According to revTPSS, TiGeO4 (I-4, No. 82) (under biaxial strain of -0.75% in the (001) plane) has a theoretical lowest direct band-gap energy E_dir of 4.731 eV.

According to PBEsol, cubic BaTiO3 (Pm-3m, No. 221) has a theoretical lowest direct band-gap energy E_dir of 1.893 eV. Experiment gives it a band gap of 3.41 eV (thermal gap from high-temperature equilibrium conductivity (above 600 C), conductivity minimum vs PO2).

At the DD-r2SCANH level, RbCuWO4 (I-4, No. 82) (under biaxial strain of -3% in the (001) plane) shows a theoretical lowest direct band-gap energy E_dir of 4.722 eV.

According to r2SCAN, NaAlGeSe4 (I-4, No. 82) (using the AgAlGeSe4 cell parameters) has a theoretical lowest direct band-gap energy E_dir of 2.459 eV.

According to r2SCAN, W3Se2Te4 (P-6m2, No. 187) has a theoretical lowest direct band-gap energy E_dir of 0.464 eV.

At the HSE06 level, K3BiAs6Se12 (P-3, No. 147) shows a theoretical lowest direct band-gap energy E_dir of 2.276 eV and a hole effective mass (harmonic mean over directions) of 1.262 mₑ.

According to r2SCAN+rVV10, thiourea (CH4N2S) phase VI has a theoretical lowest direct band-gap energy E_dir of 3.776 eV.

At the HSE06+D3 level, ScInTe3 (Cmc21, No. 36) (uniaxial ε_[100] = -4.5%, ε⊥ = 0) shows a theoretical lowest direct band-gap energy E_dir of 1.179 eV, an E_strain of 14.23 meV per atom and a uniaxial stress σ (positive in tension) of -3.061 GPa.

At the HSE06+D3 level, C6Cl4O2 (P21/c, No. 14) (under biaxial strain of -1.5% in the (001) plane) shows a theoretical lowest direct band-gap energy E_dir of 2.614 eV.

At the r2SCAN level, CaPbTe2 (P4/mmm, No. 123) (using the CaSnTe2 cell parameters) (remark: doubtful) shows a theoretical lowest direct band-gap energy E_dir of 1.280 eV.

At the PBEsol level, AgC2N3 (Pnma) (-1.2% biaxial strain in the (100) plane) shows a theoretical lowest direct band-gap energy E_dir of 3.436 eV.

According to PBEsol, Pb3HgSe2Te2 (R-3m, No. 166) has a theoretical lowest direct band-gap energy E_dir of 0.689 eV.

At the DD-RSH-CAM level, Li3VO4 (C2/m, No. 12) shows a theoretical lowest direct band-gap energy E_dir of 3.033 eV. Experiment gives Li3VO4 (Pmn21) an optical gap of 3.87 eV (single crystal, UV-visible transmission edge).

At the HSE06+D3(BJ) level, romarchite (SnO) (shear strain of +3.6% between the [001] and [110] directions) shows a theoretical lowest direct band-gap energy E_dir of 2.582 eV. In the lab, unstrained SnO (P4/nmm) shows a smallest direct gap of 2.27 eV.

At the HSE06 level, MgPbP2 (I-42d, No. 122) (ε_[001] = +0.8%, uniaxial) shows a theoretical lowest direct band-gap energy E_dir of 1.155 eV, a hole effective mass (harmonic mean over directions) of 0.227 mₑ, a median of the optical transition energies of 4.122 eV, an E_strain of 0.239 meV per atom and a uniaxial stress σ (positive in tension) of 0.380 GPa.

According to HSE06, K4Te3Se (Pm) has a theoretical lowest direct band-gap energy E_dir of 1.624 eV and a median of the optical transition energies of 5.399 eV.

At the HSE06 level, BaBiCuS3 (Cmcm, No. 63) shows a theoretical lowest direct band-gap energy E_dir of 2.313 eV.

At the LDA level, CuAu-ordered InGaP2 (P-4m2, No. 115) (under biaxial strain of -2.4% in the (001) plane) shows a theoretical lowest direct band-gap energy E_dir of 0.842 eV. Experimentally, unstrained Ga0.5In0.5P (alloy, F-43m) has a band gap of 1.98 eV.

At the SCAN+rVV10 level, Sc2B3N5 (I-4m2, No. 119) shows a theoretical lowest direct band-gap energy E_dir of 0.331 eV.

At the HSE06 level, MgCdHg4S6 (Cm) (+1.6% uniaxial strain along [100]) shows a theoretical lowest direct band-gap energy E_dir of 1.349 eV, an E_strain of 1.028 meV per atom and a uniaxial stress σ (positive in tension) of 0.844 GPa.

At the DD-r2SCANH level, CaSnO3 (R-3) (+1.5% shear strain between [0001] and [1-100]) shows a theoretical lowest direct band-gap energy E_dir of 6.321 eV.

At the r2SCAN level, KInS2 (Pna21, No. 33) (under biaxial strain of +2% in the (100) plane) shows a theoretical lowest direct band-gap energy E_dir of 2.448 eV.

According to PBEsol, Ca2Ga2O5 (Ima2, No. 46) (under biaxial strain of +2% in the (001) plane) has a theoretical lowest direct band-gap energy E_dir of 1.920 eV.

At the PBEsol+D3(BJ) level, orthorhombic ZnGeN2 (Pna21, No. 33) (ε_[001] = +1%, uniaxial) shows a theoretical lowest direct band-gap energy E_dir of 1.878 eV. In the lab, unstrained ZnGeN2 (Pna21) shows a band gap of 3.42 eV (powder).

At the MGGAC level, K2CaPbBr6 (Fm-3m, No. 225) shows a theoretical lowest direct band-gap energy E_dir of 4.658 eV.

At the PBEsol level, AgGaOS (P21/c, No. 14) shows a theoretical lowest direct band-gap energy E_dir of 0.717 eV.

According to HSE06+D3, Ga7AlSe5S3 (P3m1, No. 156) (at 2 GPa) has a theoretical lowest direct band-gap energy E_dir of 2.251 eV.

According to HSE12s+SOC, Hg2Zn5O7 (I-4m2, No. 119) has a theoretical lowest direct band-gap energy E_dir of 0.752 eV and a hole effective mass (harmonic mean over directions) of 0.818 mₑ.

At the HSE06+D3(BJ) level, C6H2Cl4 (P21/c, No. 14) shows a theoretical lowest direct band-gap energy E_dir of 4.619 eV and a hole effective mass (harmonic mean over directions) of 2.354 mₑ.

At the optB88-vdW level, AsOF (Cc) shows a theoretical lowest direct band-gap energy E_dir of 4.311 eV.

At the HSE06 level, BaSrLaTaO6 (Cm, No. 8) (uniaxial ε_[001] = +3%, ε⊥ = 0) shows a theoretical lowest direct band-gap energy E_dir of 5.248 eV, an E_strain of 9.417 meV per atom and a uniaxial stress σ (positive in tension) of 6.539 GPa.

According to HSE06+D3, C2H6Zn (P21/c, No. 14) (at 2 GPa) has a theoretical lowest direct band-gap energy E_dir of 5.676 eV.